* NdVGe₃ in P6₃/mmc, no. 194: DFT (PBE) atomic volume 19.1 Å3/atom
* La₃Ti₂N₃O₄ in I4̄m2, no. 119, -1% [001] uniaxial strain: DFT (PBEsol) atomic volume 13.0 Å3/atom
* NiW in Pmm2, no. 25, (001) biaxial strain, ε = -1%: PET-OMat-S (machine-learned potential) atomic volume 13.4 Å3/atom
* Ta₂O₅ in Pmmn, no. 59: PET-OMAD-S (machine-learned potential) (remark: doubtful) atomic volume 13.8 Å3/atom; vs lab value: Ta2O5 (Pmmm): volume = 12.73 Å³/atom (diffraction)
* B₂NP in Cm, no. 8, -1.2% [001] uniaxial strain: r²SCAN+rVV10 atomic volume 9.6 Å3/atom
* Ti2CN in C2/m, R-3m order: GFN1-xTB (tight binding) atomic volume 9.5 Å3/atom
* Co₂AgCu in P6̄m2, no. 187: EAM (force field) atomic volume 13.0 Å3/atom
* NbW₂Mo₂ in Fmm2, no. 42, (001) biaxial strain, ε = -1.5%: DFT (PBE) atomic volume 16.1 Å3/atom
* CdZnO₂ in P3m1, no. 156, at p = 5 GPa: DFT (PBEsol) atomic volume 13.3 Å3/atom
* Al₆PAs₂Sb₃ in P3m1, no. 156: DFT-LDA atomic volume 24.9 Å3/atom
* MgLiP in P6̄2m, no. 189: PET-OMat-S (machine-learned potential) atomic volume 15.9 Å3/atom
* TiSiC₂ in R3m, no. 160, +1.6% [0001] uniaxial strain: r²SCAN+D3(BJ)-ATM atomic volume 11.7 Å3/atom
* wurtzite MgTe: PBE+D3 atomic volume 33.2 Å3/atom; vs lab value: volume = 32.42 Å³/atom (diffraction)
* SnSi₄Ge₅ in R3m, no. 160, (112̄0) biaxial strain, ε = +2%: DFT (PBE) atomic volume 24.2 Å3/atom
* w-BN in P6₃mc, no. 186, (101̄0) biaxial strain, ε = +2%: LAK atomic volume 6.2 Å3/atom; vs lab value: unstrained BN (F-43m): volume = 5.91 Å³/atom (diffraction)
* diamond-cubic Ge in Fd-3m: RPBE atomic volume 25.4 Å3/atom; vs lab value: volume = 22.64 Å³/atom (298 K, diffraction)
* Pb2SnS2Se in I4mm, +1% uniaxial strain along [100]: DFT (PBEsol) atomic volume 26.1 Å3/atom
* Hg₄S₃Se in P3m1, no. 156: Stillinger-Weber (force field) atomic volume 25.8 Å3/atom
* RbCd2AsSe in I-4m2: PET-OMAD-S+D3(BJ) (machine-learned potential) atomic volume 31.7 Å3/atom
* InGa2AlO6 in R3: MACE-MPA-0 (machine-learned potential) atomic volume 10.3 Å3/atom
* wurtzite CdS: PET-OMat-S (machine-learned potential) atomic volume 26.2 Å3/atom; vs lab value: volume = 25.12 Å³/atom (diffraction)
* Cd2SeTe in P-4m2: Stillinger-Weber (force field) atomic volume 30.7 Å3/atom
* vacancy-ordered double perovskite Cs2PbCl6 in Fm-3m, +1.5% uniaxial strain along [111]: MACE-MPA-0 (machine-learned potential) atomic volume 36.7 Å3/atom; vs lab value: unstrained Cs2PbCl6 (Fm-3m): volume = 31.39 Å³/atom (diffraction)
* ZnCd₅Te₆ in P31m, no. 157: Stillinger-Weber (force field) atomic volume 33.0 Å3/atom